Relaxed structures from a DFT study of Fe on As's site in As2Te3 (C2/m)

They can include metastable forms and reference structures, such as a clean host or a free molecule. Learned potentials proposed many of the starting structures, and made any amorphous part.

A periodic cell (As19FeTe30, net moment 5 μB), relaxed in HSE06:
50
Lattice="-0.8559 0 9.9521 7.3066 -10.0542 0.0239 7.3066 10.0542 0.0239" pbc="T T T"
Te 5.403 1.973 0.221
Te 5.431 -2.006 0.293
Te 5.359 6.058 0.331
Te 5.382 -6.068 0.395
Te 12.678 0.015 0.461
As 10.127 -3.885 1.347
As 2.956 -2.073 1.408
As 2.961 1.942 1.395
As 10.175 3.99 1.418
As 10.185 0.061 1.454
Te 7.386 -0.005 2.604
Te 7.42 4.061 2.673
Te 7.498 -4.088 2.766
Te 7.578 8.037 2.84
Te 7.633 -8.05 2.918
Te 3.679 -4.091 3.37
Te 10.852 -1.969 3.421
Te 3.785 -0.045 3.386
Te 10.803 2.005 3.449
Te 3.815 4.044 3.506
As 8.361 -1.994 4.145
As 8.293 2.005 4.121
As 1.347 -0.029 4.306
As 8.535 6.025 4.268
As 8.651 -6.083 4.394
As 4.943 2.191 5.42
As 5.196 -2.095 5.699
As 5.172 6.088 5.726
As 5.414 -6.075 5.865
As 12.716 0.017 5.88
Te 2.755 -2.042 6.64
Te 10.236 0.021 6.629
Te 2.618 1.996 6.595
Te 10.237 3.973 6.633
Te 10.049 -3.94 6.679
Te 6.15 4.01 7.024
Te 5.94 0.001 7.105
Te 6.302 -4.009 7.276
Te 6.27 8.019 7.308
Te 6.352 -8.062 7.407
Fe 3.586 -0.029 8.462
As 3.643 -4.104 8.609
As 10.917 -1.938 8.59
As 10.911 1.987 8.61
As 3.567 4.117 8.584
Te 8.389 -1.972 9.627
Te 8.401 1.999 9.59
Te 8.431 6.02 9.639
Te 8.396 -6.04 9.706
Te 1.173 -0.001 9.703

A periodic cell (As19FeTe30, charge -1, net moment 4 μB), relaxed in HSE06:
50
Lattice="-0.8559 0 9.9521 7.3066 -10.0542 0.0239 7.3066 10.0542 0.0239" pbc="T T T"
Te 5.41 -1.996 0.264
Te 5.397 1.992 0.276
Te 5.385 -6.061 0.351
Te 5.388 6.067 0.357
Te 12.675 0.004 0.45
As 10.189 -3.964 1.434
As 2.932 -2 1.383
As 10.176 0.007 1.394
As 2.929 2.001 1.403
As 10.189 3.978 1.431
Te 7.386 0 2.603
Te 7.498 -4.082 2.731
Te 7.49 4.083 2.724
Te 7.626 -8.042 2.944
Te 7.632 8.038 2.931
Te 3.769 -4.107 3.412
Te 10.843 -1.968 3.413
Te 3.825 -0.004 3.407
Te 10.838 1.972 3.409
Te 3.78 4.103 3.434
As 8.352 -1.994 4.134
As 8.345 1.999 4.128
As 8.65 -6.034 4.358
As 1.397 -0.004 4.358
As 8.646 6.033 4.353
As 5.069 -2.049 5.555
As 5.048 2.047 5.561
As 5.237 -6.044 5.758
As 5.224 6.033 5.759
As 12.687 -0.003 5.86
Te 2.678 -2.037 6.595
Te 10.214 0 6.619
Te 2.658 2.03 6.608
Te 10.097 -3.956 6.673
Te 10.106 3.953 6.664
Te 6.213 -3.985 7.119
Te 5.938 -0.006 7.077
Te 6.204 3.975 7.12
Te 6.285 -8.022 7.313
Te 6.286 8.016 7.308
Fe 3.546 -0.008 8.459
As 3.63 -4.058 8.607
As 10.899 -1.989 8.585
As 10.897 1.987 8.59
As 3.634 4.058 8.637
Te 8.398 -2.02 9.609
Te 8.393 2.013 9.601
Te 8.425 -6.056 9.695
Te 8.426 6.055 9.676
Te 1.121 0.008 9.761

A periodic cell (As19FeTe30, net moment 3 μB), relaxed in DD-RSH-CAM:
50
Lattice="-0.8559 0 9.9521 7.3066 -10.0542 0.0239 7.3066 10.0542 0.0239" pbc="T T T"
Te 5.4 2.022 0.276
Te 5.347 6.051 0.318
Te 5.402 -6.085 0.417
Te 5.474 -2.024 0.361
Te 12.694 0.023 0.47
As 10.081 -3.905 1.326
As 2.959 -2.075 1.428
As 2.925 1.941 1.416
As 10.162 3.991 1.404
As 10.171 0.063 1.451
Te 7.386 -0.014 2.592
Te 7.4 4.06 2.663
Te 7.505 -4.106 2.776
Te 7.575 8.034 2.8
Te 7.6 -8.039 2.949
Te 3.666 -4.111 3.375
Te 10.86 -1.972 3.402
Te 3.777 -0.048 3.389
Te 10.788 2.014 3.478
Te 3.829 4.067 3.504
As 8.265 2.006 4.142
As 8.358 -2.004 4.156
As 1.319 -0.032 4.309
As 8.514 6.04 4.279
As 8.664 -6.097 4.448
As 4.911 2.207 5.368
As 5.254 -2.104 5.681
As 5.171 6.087 5.711
As 5.448 -6.062 5.858
As 12.72 0.01 5.857
Te 2.787 -2.066 6.624
Te 10.232 0.032 6.619
Te 2.578 2.011 6.558
Te 10.261 3.995 6.632
Te 10.034 -3.923 6.673
Te 6.127 3.998 7.029
Te 5.979 -0.014 7.071
Te 6.346 -4.009 7.295
Te 6.276 8.015 7.306
Te 6.365 -8.072 7.405
Fe 3.625 -0.047 8.474
As 3.707 -4.079 8.638
As 10.929 -1.94 8.597
As 10.928 1.999 8.605
As 3.549 4.102 8.55
Te 8.369 -1.952 9.623
Te 8.386 2.002 9.562
Te 8.449 6.021 9.615
Te 8.355 -6.052 9.692
Te 1.15 0.004 9.728

A periodic cell (As19FeTe30, net moment 5 μB), relaxed in DD-RSH-CAM:
50
Lattice="-0.8559 0 9.9521 7.3066 -10.0542 0.0239 7.3066 10.0542 0.0239" pbc="T T T"
Te 5.41 1.974 0.22
Te 5.455 -2.012 0.31
Te 5.359 6.056 0.332
Te 5.394 -6.081 0.412
Te 12.686 0.014 0.473
As 10.096 -3.883 1.332
As 2.944 -2.079 1.417
As 2.947 1.935 1.397
As 10.161 3.992 1.417
As 10.171 0.064 1.458
Te 7.375 -0.006 2.599
Te 7.406 4.069 2.659
Te 7.491 -4.091 2.767
Te 7.574 8.04 2.827
Te 7.631 -8.051 2.925
Te 3.677 -4.082 3.378
Te 10.85 -1.974 3.418
Te 3.787 -0.046 3.394
Te 10.789 2.013 3.46
Te 3.831 4.05 3.503
As 8.272 2.01 4.133
As 8.354 -1.997 4.162
As 1.335 -0.031 4.327
As 8.517 6.021 4.276
As 8.653 -6.087 4.422
As 4.929 2.208 5.385
As 5.228 -2.093 5.71
As 5.17 6.088 5.707
As 5.443 -6.07 5.859
As 12.728 0.014 5.868
Te 2.767 -2.055 6.64
Te 10.242 0.02 6.617
Te 2.599 1.995 6.585
Te 10.253 3.974 6.623
Te 10.033 -3.936 6.669
Te 6.14 4.009 7.029
Te 5.995 0.013 7.103
Te 6.326 -4.008 7.304
Te 6.272 8.011 7.319
Te 6.363 -8.066 7.419
Fe 3.612 -0.04 8.458
As 3.665 -4.114 8.616
As 10.928 -1.933 8.595
As 10.92 1.985 8.607
As 3.567 4.123 8.566
Te 8.37 -1.952 9.611
Te 8.389 2.005 9.58
Te 8.429 6.013 9.623
Te 8.375 -6.04 9.698
Te 1.152 -0.01 9.687

A periodic cell (As19FeTe30, charge -1, net moment 4 μB), relaxed in DD-RSH-CAM:
50
Lattice="-0.8559 0 9.9521 7.3066 -10.0542 0.0239 7.3066 10.0542 0.0239" pbc="T T T"
Te 5.436 -2.01 0.3
Te 5.425 2.01 0.315
Te 5.393 -6.068 0.356
Te 5.394 6.072 0.361
Te 12.665 0.004 0.456
As 10.177 -3.987 1.433
As 2.928 -1.995 1.395
As 10.145 0.007 1.41
As 2.927 1.994 1.416
As 10.181 4.002 1.429
Te 7.383 0.002 2.621
Te 7.486 -4.098 2.732
Te 7.477 4.1 2.721
Te 7.601 -8.036 2.904
Te 7.604 8.035 2.891
Te 3.762 -4.094 3.402
Te 10.854 -1.979 3.421
Te 3.798 -0.004 3.401
Te 10.851 1.984 3.417
Te 3.774 4.091 3.424
As 8.355 -2.007 4.149
As 8.349 2.015 4.142
As 1.346 -0.003 4.323
As 8.633 -6.042 4.36
As 8.627 6.041 4.351
As 5.126 -2.064 5.569
As 5.096 2.059 5.573
As 5.25 -6.048 5.76
As 12.651 -0.004 5.84
As 5.235 6.034 5.759
Te 2.711 -2.032 6.59
Te 10.172 -0.001 6.615
Te 2.685 2.024 6.604
Te 10.093 -3.972 6.662
Te 10.105 3.969 6.653
Te 6.036 -0.007 7.049
Te 6.228 3.978 7.148
Te 6.241 -3.991 7.152
Te 6.284 -8.034 7.308
Te 6.283 8.024 7.302
Fe 3.594 -0.004 8.479
As 3.631 -4.054 8.59
As 10.893 -1.99 8.597
As 10.889 1.987 8.6
As 3.63 4.053 8.619
Te 8.372 -2.019 9.615
Te 8.366 2.013 9.607
Te 8.408 -6.056 9.673
Te 8.412 6.055 9.651
Te 1.099 0.007 9.753
